1. Gd2Ni2Al in Immm: r²SCAN bulk modulus B_0 91 GPa
2. Ti2NbSn in Cmcm, H(i) defect: r²SCAN H binding energy (one added atom) 0.65 eV, volume change on inserting one H atom 1.8 Å3, net cell magnetic moment change ΔM for one added H atom 0.00 Bohr magnetons
3. ZrTaNi6 in Pmma: r²SCAN bulk modulus B_0 215 GPa
4. hexagonal gadolinium indate (10-10): r²SCAN surface energy per unit area 1.18 J m-2
5. HfVGa in I4/mmm: r²SCAN+rVV10 equilibrium crystal shape (ECS) elongation 1, flatness of the Wulff construction 1.1, weighted surface energy of the Wulff shape 2.301 J m-2, E_form (5 nm NP) -0.126 eV per atom, equilibrium crystal shape (ECS) sphericity Ψ 0.94
6. ZnHfN2 in P3m1: HSE06 with spin-orbit coupling where it matters, at 300 K n-type DOS effective mass m_d* at the HSE06 level 3.47 m0
7. calcium magnesium oxide (CaMgO2) in Pmmn: r²SCAN+rVV10 crystal density 3.48 g/cm3, decomposition energy (negative if stable) 95 meV/atom, cohesive energy E_c 5.49 eV per atom
8. ErCoGe2 in Cmcm: r²SCAN crystal density 8.99 g/cm3, decomposition energy (negative if stable) 26 meV/atom, DOS at the Fermi level 0.41 per eV per atom
9. Y4Sb3Se in Cmmm: GGA-PBEsol weighted surface energy of the Wulff shape 0.594 J m-2, flatness of the Wulff construction 1, equilibrium crystal shape (ECS) elongation 1.07, equilibrium crystal shape (ECS) sphericity Ψ 0.81, E_form (5 nm NP) -1.232 eV per atom
10. Ba3SrRu2O9 in C2/c, (110) surface: r²SCAN (remark: perhaps lowered by a distortion) surface energy per unit area 1.00 J m-2
11. La5Au2As in Pbam: r²SCAN+rVV10 E_f -0.81 eV per atom
12. Ca3Al2P4 (20-1) in C2/c: r²SCAN surface energy per unit area 0.80 J m-2
13. TlNbOI4 in C2: HSE06 computed lowest direct bandgap 1.26 eV, computed band gap including spin-orbit coupling 0.78 eV
14. GeP in P63/mmc: HSE06 computed energy gap 0.88 eV; vs lab value: GeP (C2/m): band gap 0.9 eV
15. Ti3SnC2 MAX phase in P63/mmc, (0001) surface: r²SCAN surface energy per unit area 1.80 J m-2
16. La4Al6O15 in C2/c: HSE06 V/N 13.6 A^3/atom
17. Pt3Si2 in Cmcm: GGA-PBEsol modulus of elasticity in shear 66 GPa, elastic modulus 180 GPa
18. ordered Sb2Se1.5S1.5 in Pmc21, P(i) defect: the study of a defect (r²SCAN+rVV10, against HSE06's band edges) ΔH_f of the defect at E_F = E_VBM + E_g/2 in its most favorable growth limit 0.71 eV, interstitial E_f at E_F = E_g/2 (elemental chemical potential) 0.71 eV
19. β-zinc diphosphide in P21/c: r²SCAN V/N 19.6 A^3/atom; vs lab value: ZnP2 (P41212): volume 19.99 Å³/atom (diffraction)
20. ordered In0.75Al0.25As in P-43m, Pd(Al) defect: r²SCAN+rVV10, against HSE06's band edges donor ionization energy ΔE_D from the conduction band edge 0.67 eV, E_A − E_V 0.63 eV, depth of the defect's deepest level from the nearer band edge 0.40 eV, peak emission energy E_em of the defect 0.50 eV, classical capture barrier 0.48 eV
21. YFe4Al8 (110) in I4/mmm: r²SCAN (remark: on the Fe side of (110), nearest to Fe) E_ads(dissociated H2O, adjacent fragments, r2SCAN) -2.04 eV
22. Hf3AlC2 MAX phase (0001): r²SCAN r²SCAN ΔE_ads(H) -1.57 eV
23. Ni8Si in I4/mmm, compare: mixture: PBEsol against the same mixture relaxed again PBEsol energy relative to the mixture of competing phases 19 meV/atom
24. Li4Pd3Ga in R3m: r²SCAN V/N 13.5 A^3/atom